DFT results

Q: What does r2SCAN meta-GGA give for WN (#194)?
A: The mean density of states in a window of roughly ±0.2 eV centred on E$_F$ is 0.302 states/eV per atom.

Task: estimate the DFT (PBE) result for Lu$_2$NiAlO$_6$ (#123) (at p = 4.5 GPa).
Answer: average volume per atom 9.9 Å^3/atom

Q: What does PET-OMat-S (machine-learned potential) give for ordered Ga$_{0.5}$Al$_{0.5}$N (#156) (P3m1 ordering, 33% unlike pairs)?
A: The enthalpy of formation is -0.99 eV/atom.

Task: estimate the DFT-LDA result for Sc2AlN3 (C2/m) (remark: doubtful: it includes the strain energy of another functional's geometry).
Answer: enthalpy of formation -2.03 eV/atom

Q: What does DFT (PBEsol) give for HfTi$_2$O$_6$ (#139) (in the unit cell of HfZr$_2$O$_6$)?
A: The calculated band gap is 1.10 eV.

Task: estimate the MACE-MPA-0 (machine-learned potential) result for NaAgNb$_2$O$_6$ (#146).
Answer: enthalpy of formation -2.26 eV/atom

Q: What does r2SCAN meta-GGA give for an isolated sheet of PtTa$_2$S$_4$Se$_2$?
A: The calculated band gap is 0.00 eV.

Q: What does DFT-LDA give for Mn4Ni3Pd (Im-3m)?
A: The mean density of states in a window of roughly ±0.4 eV centred on E$_F$ is 0.912 states/eV per atom and the largest single-site spin moment (m$_{max}$) is 3.022 μB.

Task: estimate the DFT (PBE) result for Mo$_2$AgTe$_4$ (#227).
Answer: net spin moment 0.66 Bohr magnetons per atom

Q: What does DFT (PBE) give for PtGe2 (Pnnm)?
A: The average volume per atom is 18.2 Å^3/atom.
In experiments on it, the volume is 17.39 Å³/atom (diffraction).

Task: estimate the WC result for ScInN2 (R-3m) (+1.2% biaxial strain in the (0001) plane).
Answer: calculated min. direct gap 2.240 eV

Q: What does PET-OMat-S+D3(BJ) (machine-learned potential) give for ordered Hf$_{0.75}$Zr$_{0.25}$S$_{1.25}$Se$_{0.75}$ (#8) ((100) in-plane biaxial strain of +1%, no out-of-plane cell relaxation)?
A: The strain energy per atom is 2.173 meV atom⁻¹ and the average in-plane stress (tensile positive) is 1.531 GPa.

Task: estimate the DFT (PBEsol) result for ordered AlAs$_{0.5}$Sb$_{0.5}$ (#160) (-1% axial strain in the [11-20] direction).
Answer: average volume per atom 25.9 Å^3/atom

Q: What does DFT (PBE) give for MgZnO2 (C2/m)?
A: The average volume per atom is 9.9 Å^3/atom.

Task: estimate the r2SCAN+D3(BJ)-ATM result for K$_3$TaO$_8$ (#121) (+1.5% (001) biaxial strain).
Answer: lowest ω$_{opt}$(Γ) (< 0 if imaginary) 44.94 1/cm, average high-frequency dielectric constant 2.604, n$_∞$ (orientational average) 1.614 and extraordinary minus ordinary refractive index 0.021

Q: What does PBE0@PBE give for SnSi$_5$ (#119)?
A: The calculated band gap is 1.43 eV.

Q: What does DFT (PBEsol) give for Na2CoNiO4 (P-3m1)?
A: The mean density of states in a window of roughly ±0.2 eV centred on E$_F$ is 0.376 states/eV per atom, the spin polarization P close to the Fermi level is 81.14 % and the largest single-site spin moment (m$_{max}$) is 0.776 μB.

Task: estimate the SevenNet-0+D3(BJ) (machine-learned potential) result for InGa3Te2Se2 (P3m1) (-1.6% biaxial strain in the (0001) plane) (remark: without LO-TO splitting).
Answer: highest phonon wavenumber at q = 0 (without LO–TO splitting) 270 1/cm

Task: estimate the EAM (force field) result for Co$_5$Pd$_2$ (#12) ((100) in-plane biaxial strain of +3%, no out-of-plane cell relaxation).
Answer: strain energy per atom 26.48 meV atom⁻¹ and average in-plane stress (tensile positive) 10.73 GPa

Q: What does DFT (PBEsol) give for SiHfCN (#123)?
A: The mean density of states in a window of roughly ±0.2 eV centred on E$_F$ is 0.269 states/eV per atom and the mean Fermi speed is 8.549 10⁵ m/s.

Q: What does SevenNet-0 (machine-learned potential) give for Co3PdSiGe (Pm)?
A: The lowest ω$_{opt}$(Γ) (< 0 if imaginary) is 73.50 1/cm.

Task: estimate the optB88-vdW result for ordered Hf$_{0.5}$Ti$_{0.5}$Si (#11) (-2.4% axial strain in the [100] direction).
Answer: mean density of states in a window of roughly ±0.2 eV centred on E$_F$ 0.275 states/eV per atom

Q: What does DFT (PBEsol) give for MoSeTe (#164) (-3.6% (0001) biaxial strain)?
A: The calculated min. direct gap is 1.033 eV.

Q: What does r2SCAN meta-GGA give for Zr$_3$AlC$_2$ MAX phase?
A: The enthalpy of formation is -0.90 eV/atom.

Task: estimate the DFT-LDA result for ordered Sn$_{1.5}$Ge$_{0.5}$SiN$_4$ (#6) ((100) in-plane biaxial strain of +1.5%, no out-of-plane cell relaxation).
Answer: electron effective mass m* 0.26 m_e

Q: What does bond-order (force field) give for ordered Zn$_{0.25}$Cd$_{0.75}$Te (#215) (-3.6% axial strain in the [110] direction)?
A: The average volume per atom is 31.8 Å^3/atom.

Task: estimate the r2SCAN meta-GGA result for Sc$_2$AlP$_3$ (#187) (at p = 5 GPa).
Answer: relative change in volume ΔV/V$_0$ -4.463 %

Task: estimate the WC result for BaSnZr$_2$O$_6$ (#25) (remark: doubtful).
Answer: hole effective mass (harmonic mean over directions) 2.348 m_e

Q: What does r2SCAN meta-GGA give for Ba$_2$NiWO$_6$ (#225)?
A: The largest single-site spin moment (m$_{max}$) is 1.701 μB.
Measurements on it find an ordered moment of 2.3 μB (perovskite, for Ni, neutron diffraction).

Task: estimate the DFT-LDA result for ordered WSe$_{0.5}$Te$_{1.5}$ (#156) (+1.2% axial strain in the [11-20] direction).
Answer: strain energy per atom 1.566 meV atom⁻¹ and uniaxial stress (tension positive) 1.820 GPa

Q: What does DFT (PBEsol) give for W3MoS8 (P-6m2)?
A: The calculated min. direct gap is 1.529 eV.
In the lab, Mo0.25W0.75S2 (alloy, P63/mmc) shows an optical gap of 1.9 eV (1 layer, reflectance contrast at room temperature).

Q: What does r2SCAN meta-GGA give for Zr6CN3 (R3) (-1.5% biaxial strain in the (0001) plane)?
A: The a is 5.590 Å, the c-axis lattice parameter is 15.98 Å, the calculated density is 6.927 g/cm3, the mean nearest-neighbour distance is 2.261 Å, the shortest Zr nearest-neighbour distance is 2.256 Å and the maximum distance from Zr to its first-shell neighbors is 2.312 Å.